Crystal, Space group, Functional, Result, measured
In1 O3 Sc1, R3c, PBE, volumetric mass density 5.464 g cm⁻³; mean distance to the closest neighbouring atom 2.095 angstrom; lattice parameter a 5.467 angstrom; lattice parameter c 14.64 angstrom; mean distance d_avg of the 6 nearest atoms from the In site 2.226 angstrom, -
MnTa2O6, P42/mnm, PBEsol, average volume per atom 12 Å3/atom, MnTa2O6 (Pbcn): volume 11.71 Å³/atom (diffraction)